{"compound": "MnCuCs2Br6", "space_group": "#36", "method": "r2SCAN+U+rVV10", "volume per atom [Å³/atom]": 30.5}
{"compound": "ZnNaAs", "space_group": "#129", "method": "r2SCAN+rVV10", "volume per atom [Å³/atom]": 19.9}
{"compound": "PdCdTl2F6", "space_group": "#225", "method": "r²SCAN", "volume per atom [Å³/atom]": 16.6}
{"compound": "Li3Lu4Pt4Si4", "space_group": "P-43m", "method": "r²SCAN", "volume per atom [Å³/atom]": 16.8}
{"compound": "ZrAg2Se3", "space_group": "#157", "method": "r²SCAN", "volume per atom [Å³/atom]": 24.1}
{"compound": "NiCs2Br6", "space_group": "#225", "method": "r2SCAN+rVV10", "volume per atom [Å³/atom]": 31.9}
{"compound": "KEuOs4P4", "space_group": "P4/mmm", "method": "r²SCAN", "volume per atom [Å³/atom]": 19.0}
{"compound": "ThLiGe", "space_group": "#139", "method": "r²SCAN", "volume per atom [Å³/atom]": 23.4}
{"compound": "InO3H3", "space_group": "#9", "method": "GGA-PBEsol", "volume per atom [Å³/atom]": 8.5}
{"compound": "Pt2Mo-type Ni2Mo", "method": "r²SCAN", "volume per atom [Å³/atom]": 12.0}
{"compound": "Zr6Mn2N7", "space_group": "#123", "method": "r²SCAN", "volume per atom [Å³/atom]": 12.4}
{"compound": "YB6", "space_group": "#221", "method": "GGA-PBE", "volume per atom [Å³/atom]": 9.8}
{"compound": "SiB5C", "space_group": "#12", "method": "GGA-PBE", "volume per atom [Å³/atom]": 8.8}
{"compound": "ScSI", "space_group": "#59", "method": "r2SCAN+D3", "volume per atom [Å³/atom]": 29.5}
{"compound": "Sr3Nb2V2O12", "space_group": "Amm2", "method": "r2SCAN+U", "volume per atom [Å³/atom]": 12.5}
{"compound": "C7P2O3", "space_group": "#143", "method": "r2SCAN+rVV10", "volume per atom [Å³/atom]": 14.3}
{"compound": "brannerite-type V2CdO6", "measured": "volume = 12.01 Å³/atom (diffraction)", "method": "r²SCAN", "volume per atom [Å³/atom]": 11.9}
{"compound": "Tb2Se2S", "space_group": "#71", "method": "r2SCAN+rVV10", "volume per atom [Å³/atom]": 27.8}
{"compound": "Pb2MnO6As", "space_group": "#11", "method": "r2SCAN+rVV10", "volume per atom [Å³/atom]": 14.6}
{"compound": "Si2B15O13S9", "space_group": "P-1", "method": "r2SCAN+rVV10", "volume per atom [Å³/atom]": 13.2}
{"compound": "CuK2F4", "space_group": "#139", "measured": "volume = 15.64 Å³/atom (diffraction)", "method": "r²SCAN", "volume per atom [Å³/atom]": 15.2}
{"compound": "Ni3Fe3H2", "space_group": "#65", "method": "r²SCAN", "volume per atom [Å³/atom]": 8.9}
{"compound": "Ga2Ru2PrB", "space_group": "#123", "method": "GGA-PBE", "volume per atom [Å³/atom]": 16.5}
{"compound": "K2Ni3S4", "space_group": "Fddd", "measured": "volume = 20.80 Å³/atom (diffraction)", "method": "r²SCAN", "volume per atom [Å³/atom]": 20.8}
{"compound": "LuPbSrSbO6", "space_group": "#146", "method": "r²SCAN", "volume per atom [Å³/atom]": 13.9}
{"compound": "CoLaO3", "space_group": "#62", "measured": "CoLaO3 (Pm-3m): volume = 11.15 Å³/atom (diffraction)", "method": "r2SCAN+U", "volume per atom [Å³/atom]": 11.5}
{"compound": "K5AgO2I2", "space_group": "Pbam", "method": "r²SCAN", "volume per atom [Å³/atom]": 27.9}
{"compound": "Ti2K2F9", "space_group": "#1", "method": "r2SCAN+U", "volume per atom [Å³/atom]": 15.8}
{"compound": "Tm2GeTe3O12", "space_group": "#1", "system": "spin-paired calculation", "method": "r2SCAN+rVV10", "volume per atom [Å³/atom]": 14.2}
{"compound": "Ba2CaP2O8", "space_group": "#12", "method": "r²SCAN", "volume per atom [Å³/atom]": 16.5}
{"compound": "Si4O7BrCl", "space_group": "#12", "method": "r²SCAN", "volume per atom [Å³/atom]": 23.1}
{"compound": "Au2La", "space_group": "#74", "method": "GGA-PBE", "volume per atom [Å³/atom]": 24.5}